Computed values

crystal  symmetry  case  functional  remark  result  experiment
niobium molybdenum oxide NbMoO5  Amm2, No. 38  -2.25% biaxial strain in the (001) plane, other dimensions held  PBEsol  -  average distance from each atom to its closest neighbor 1.862 Å; shortest Nb–neighbor distance in the first coordination shell 1.793 Å; largest Nb–ligand distance in the first coordination shell 1.976 Å  -
Pt-Ag-Au-In compound Pt4AgAuIn2  P4/mmm, No. 123  -  PET-OMat-S (machine-learned potential)  -  average volume per atom 17.2 Å^3/atom  -
Si5C3Ge2  R3m  at 5 GPa  LDA  doubtful: the k-mesh, or the interpolation on it, may be too coarse  density of states N(E) averaged over approximately EF ± 0.2 eV 0.204 states/eV per atom  -
wurtzite AlN  P63mc  -2.4% biaxial strain in the (10-10) plane, other dimensions held  WC  -  hole effective mass (harmonic mean over directions) 0.676 m0  -
Ti8Si5Ge3  P2/m, No. 10  -  PBEsol  -  average volume per atom 14.7 Å^3/atom  -
CdS  F-43m  on the lattice of CdSe  PBE+D3(BJ)  -  Voigt-Reuss-Hill Poisson ratio ν_VRH 0.252; longitudinal acoustic velocity (polycrystalline average) 3.614 km s⁻¹; speed of sound (shear waves, polycrystal) 2.080 km s⁻¹; Debye temperature from elastic constants 224.8 K  unstrained CdS (P63mc): longitudinal speed of sound 4.47 km/s; unstrained CdS (hexagonal, P63mc): Poisson's ratio 0.38 (293 K, polycrystal average from single-crystal data), Debye temperature 215 K; unstrained CdS (hexagonal, point group 6mm, P63mc): transverse speed of sound 1800 m/s (single crystal, shear mode)
AlBP2  P-6m2, No. 187  -  HSEsol  -  calculated smallest valence-to-conduction band gap at the same k-point 0.600 eV  -
indium telluride InTe  P63/mmc, No. 194  +1.5% uniaxial strain along [11-20]  PET-OMAD-S+D3(BJ) (machine-learned potential)  -  lowest zone-center optical phonon frequency (negative if imaginary) 19.51 cm^-1  -
titanium cobalt aluminum nitride Ti4CoAlN2  P-6m2, No. 187  -1.5% uniaxial strain along [0001]  PBEsol  -  calculated energy gap 0.00 eV  -
AgBiOTe  P4/nmm, No. 129  +1.12% shear strain between [100] and [001]  PBEsol  -  E_strain 0.286 meV atom⁻¹; shearing stress 0.399 GPa  -
Eu2Rh3Pb5  Cmc21  -  PBE+U  -  average volume per atom 24.7 Å^3/atom  -
zincblende FeN  F-43m, No. 216  -  MACE-MPA-0 (machine-learned potential)  -  average volume per atom 9.7 Å^3/atom  volume 9.99 Å³/atom (diffraction)